{"compound": "Co2VGa", "space_group": "Fm-3m", "method": "DFT-r2SCAN", "net spin moment [Bohr magnetons per atom]": 0.50, "experimental value": "saturation moment per atom = 0.487 μB (at 4.2 or 5 K)"}
{"compound": "Cd2SnSiN4", "space_group": "Pmn21", "method": "DFT-r2SCAN", "ρ [g cm⁻³]": 6.53, "energy relative to competing phases [meV atom⁻¹]": 118, "cohesive energy (E_coh) [eV atom⁻¹]": 3.91}
{"compound": "Y2BeO4", "space_group": "Pnma", "method": "DFT-HSE06", "calculated direct gap E_g^dir [eV]": 5.79}
{"compound": "Mn8Sn5", "space_group": "Pnma", "method": "DFT-r2SCAN", "K_0 [GPa]": 64}
{"compound": "CdAlSbS", "space_group": "Pmn21", "system": "temperature: 300", "method": "Boltzmann equation in r²SCAN+rVV10", "average κ_L at 300 K (BTE, r2SCAN) [W/(m K)]": 8.12, "worst-direction phonon thermal conductivity k_ph at 300 K (Boltzmann transport, r2SCAN) [W/(m K)]": 6.48, "κ_L,max/κ_L,min at 300 K (r2SCAN, BTE)": 1.49, "mean fractional phonon linewidth at T = 300 K from r²SCAN Boltzmann transport calculations [%]": 1.16, "coherence fraction κ_C/(κ_P + κ_C) at 300 K from r2SCAN BTE calculations [%]": 0.56}
{"compound": "BiTaO4", "space_group": "P-1", "method": "DFT-r2SCAN", "G [GPa]": 59, "Young's modulus (Y) [GPa]": 147}
{"compound": "Be4TeO7", "space_group": "F-43m", "system": "(110) surface", "method": "DFT-r2SCAN", "valence band maximum below the vacuum level [eV]": 7.94}
{"compound": "Cu2NiO3", "space_group": "Pmmn", "method": "r²SCAN+U", "net spin moment [Bohr magnetons per atom]": 0.00}
{"compound": "B20 RuGe", "space_group": "P213", "method": "r²SCAN, without spin-orbit coupling, over all directions", "electron effective mass m* [m₀]": 2.00}
{"compound": "Cu2HgSiSeS3", "space_group": "Cm", "method": "derived from AMSET without the carriers' screening of phonons (r²SCAN's bands fitted to HSE06's, with spin-orbit coupling), and from the phonons' Boltzmann equation (r²SCAN)", "maximum n-type thermoelectric figure of merit at 600 K (κ_L scaled from 300 K)": 0.353}
{"compound": "pyrochlore lutetium pyrogermanate", "method": "DFT-r2SCAN", "average volume per atom [Å^3/atom]": 10.7, "experimental value": "Lu2Ge2O7 (P41212): volume = 12.57 Å³/atom (diffraction)"}
{"compound": "HoTiTaO6", "space_group": "P21/c", "method": "r²SCANh", "static dielectric constant ε_0": 20.9, "experimental value": "HoTiTaO6 (alloy, Pbcn): static permittivity = 23.1 (90% dense, microwave post resonator)"}
{"compound": "YInS3", "space_group": "P21/m", "method": "DFT-r2SCAN", "K_0 [GPa]": 38}
{"compound": "WO2F", "space_group": "C2/c", "method": "Boltzmann equation in r²SCAN+U", "coherence fraction κ_C/κ_L at 300 K (r2SCAN+U, BTE) [%]": 4.16, "mean fractional linewidth ⟨Γ/ω⟩ at T = 300 K from the r2SCAN+U phonon Boltzmann equation [%]": 2.32}
{"compound": "BiGa2S4", "space_group": "P4/nnc", "method": "r²SCAN+rVV10", "a-axis lattice thermal conductivity at 300 K (r2SCAN, phonon BTE) [W/(m K)]": 3.47, "phonon thermal conductivity along b at 300 K from r²SCAN Boltzmann transport calculations [W/(m K)]": 3.47, "lattice contribution to the c-axis thermal conductivity at 300 K from Boltzmann transport theory at the r2SCAN level [W/(m K)]": 7.53, "MFP below which phonons contribute 50% of κ_lat at 300 K (r²SCAN, BTE) [nm]": 63.8, "r2SCAN-BTE orientationally averaged lattice thermal conductivity at 300 K in the isotopically pure limit [W/(m K)]": 4.95, "proportion of heat-carrying phonon scattering due to four-phonon interactions in an r2SCAN BTE calculation at 300 K [%]": 6.4}
{"compound": "Zr3TiGe4O12", "space_group": "Pm", "method": "DFT-HSE06", "calculated band gap with SOC [eV]": 3.81, "ρ [g cm⁻³]": 4.85, "energy relative to competing phases [meV atom⁻¹]": 182}